Computed values

NiIrGa3(11-20) surface (P3m1, no. 156), no spin by r²SCAN+rVV10 → work function Φ 4.91 eV
sulvanite (Cu3VS4) by HSE06 hybrid DFT → calculated energy band gap 2.04 eV; vs experiment: band gap = 1.55 eV (powder, optical spectroscopy)
PbF2 (Fm-3m), (111) surface by r²SCAN+rVV10 → γ_surf 0.37 J m-2
K2CuAlF6 (Fm-3m) by r²SCAN+rVV10 → volume per atom 12.8 Å^3/atom